Simulation summary

Q: What does r2SCAN give for Ba2YInSe5 (Cmc21) (remark: signs depend on the cell's orientation)?
A: The SHG coefficient d$_{31}$ is -21.0 pm/V, the SHG coefficient d$_{32}$ is 4.18 pm/V and the SHG coefficient d$_{33}$ is 2.53 pm/V.

Q: What does r²SCAN + spin-orbit coupling give for electrons in Li3PS4 (Pmn21)?
A: The maximum PF/τ at 300 K is 14 ×10¹⁰ W/(m K² s), the maximum PF/τ at 600 K is 30 ×10¹⁰ W/(m K² s) and the maximum PF/τ at 900 K is 41 ×10¹⁰ W/(m K² s).

Task: estimate the r2SCAN result for Sr2LaSbO6 (R-3).
Answer: upper limit of the phonon spectrum 712 1/cm, average phonon frequency 291 1/cm, Debye temperature Θ$_{D}$ based on the mean phonon frequency ⟨ω⟩ 558 K, largest gap in the phonon spectrum 72 1/cm, vibrational zero-point energy 54.1 meV per atom and heat capacity per unit mass at constant volume and 298 K 0.386 J g⁻¹ K⁻¹

Q: What does r2SCAN give for Cu$_{3}$TaTeS$_{3}$ (R3m) (remark: signs depend on the cell's orientation)?
A: The ionic contribution to the electro-optic coefficient r$_{33}$ is 0.02 pm/V, the ionic contribution to the electro-optic coefficient r$_{13}$ is -0.09 pm/V, the ionic contribution to the electro-optic coefficient r$_{51}$ is -0.30 pm/V and the ionic contribution to the electro-optic coefficient r$_{22}$ is -0.05 pm/V.

Task: estimate the r2SCAN result for hexagonal CaAl$_{2}$O$_{4}$.
Answer: root-mean-square displacement of Ca along one axis at 0 K 0.051 Å, root-mean-square displacement of Al along one axis at 0 K 0.044 Å and root-mean-square displacement of O along one axis at 0 K 0.059 Å

Q: What does r2SCAN give for Ag$_{5}$(BF$_{4}$)F$_{4}$ (I$\bar{4}$) (remark: signs depend on the cell's orientation)?
A: The SHG coefficient d$_{14}$ is 2.03 pm/V and the SHG coefficient d$_{31}$ is -1.37 pm/V.

Task: estimate the r²SCAN+rVV10 result for 2H-GaSb (at T = 300 K).
Answer: frequency at which the normalised accumulated lattice thermal conductivity for 100 nm crystallites reaches 50% 60 1/cm and frequency at which the normalised accumulated lattice thermal conductivity for 100 nm crystallites reaches 90% 118 1/cm

Q: What does r2SCAN give for huntite-type GdAl$_{3}$(BO$_{3}$)$_{4}$?
A: The atomic volume is 9.1 A^3/atom.
In the lab, it shows a volume of 9.06 Å³/atom (diffraction).